Calculated properties

Formula  Symmetry  System  Theory  Remark  Formation energy from the elements [eV per atom]  experimental value
ZrSSe  I2₁2₁2₁, no. 24  -  PBE  -  -1.15  -
Hf₂Zr₂CN₃  C2/m, no. 12  2 + 2 superlattice  vdW-DF-cx  -  -1.95  -
CaMg2Sb2  P-3m1  -  WC  -  -0.74  -
TaS₂  -  2D sheet  MACE-MPA-0 (machine-learned potential)  doubtful: it includes the strain energy of another functional's geometry  -1.05  -
InGaSbBi  P3m1, no. 156  3 + 3 superlattice  PBE+D3  doubtful: it includes the strain energy of another functional's geometry  -0.03  -
K2CdPbPSb  Pm  1 + 1 superlattice  PET-OMAD-S (machine-learned potential)  -  -0.25  -
CuRuRhNiAl4  Pm  2 + 2 superlattice  WC  doubtful: it includes the strain energy of another functional's geometry  -0.67  -
YAlSi  Cmcm, no. 63  -  PW91  doubtful: it includes the strain energy of another functional's geometry  -0.64  -
Cu₂MnIn  Fm3̄m, no. 225  -  PBEsol  -  0.09  -
HfZrCo₄  F4̄3m, no. 216  1 + 1 superlattice  PBEsol  -  -0.39  -
CuPt-ordered Ga₂PAs  R3m, no. 160  -  PBE  -  -0.40  -
Au2Ni2Pd2InGe  P3m1  1 + 1 superlattice  SCAN  doubtful: it includes the strain energy of another functional's geometry  0.09  -
TaAsP  P2/m  1 + 1 superlattice  PET-OMAD-S (machine-learned potential)  -  -0.62  -
HfTiTa₂Nb₂C₆  P3m1, no. 156  1 + 1 superlattice  PBEsol  -  -0.78  -
TiWCo₄Al₂  P4/mmm, no. 123  2 + 2 superlattice  PBE  -  -0.34  -
Cu₂InSb  Pmn2₁, no. 31  -  PBEsol  -  0.09  -
CaMg₂Bi₂  P3̄m1, no. 164  -  WC  -  -0.59  -
ThZn₂  P6/mmm, no. 191  -  r²SCAN  -  -0.30  -
TaNbCN  P-6m2  2 + 2 superlattice  LDA  doubtful: it includes the strain energy of another functional's geometry  -0.95  -
Cs₂CdPbF₆  Fm3̄m, no. 225  1 + 1 superlattice  PBEsol  -  -2.49  -
Cd₂Zn₂Se₂TeS  P3m1, no. 156  1 + 1 superlattice  PBEsol  -  -0.54  -
LiAl₃  I4/mmm, no. 139  -  PET-MAD-S 1.6 (machine-learned potential)  -  -0.06  -
CdAs₂  I4₁22, no. 98  -  PBEsol  -  -0.04  formation enthalpy = -23.4 kJ/mol (emf of a molten-salt cell)
Sc₄AlGaN₆  P4/mmm, no. 123  1 + 1 superlattice  SevenNet-0 (machine-learned potential)  -  -1.48  -
VSSe  -  2D sheet  LDA  doubtful: it includes the strain energy of another functional's geometry  -0.83  -
BAlSbAs  Pc, no. 7  2 + 2 superlattice  LDA  -  0.17  -
AgNbO₃  R3̄c, no. 167  -  MACE-MPA-0 (machine-learned potential)  -  -1.92  -
InS  -  2D sheet  RPBE  doubtful: it includes the strain energy of another functional's geometry  -0.53  -
CsNiCl3-type CsCdBr₃  -  -  PET-MAD-S 1.6+D3(BJ) (machine-learned potential)  -  -1.68  formation enthalpy = -743 kJ/mol (powder, 298.1 K, solution calorimetry)
BaSrZn₂N₂F₂  P4mm, no. 99  1 + 1 superlattice  PBE  -  -1.48  -
Ru₂Cu  P3̄m1, no. 164  -  PET-OMat-S (machine-learned potential)  -  0.20  -
AlGaAsSb  Pm  2 + 2 superlattice  PBE  -  -0.25  -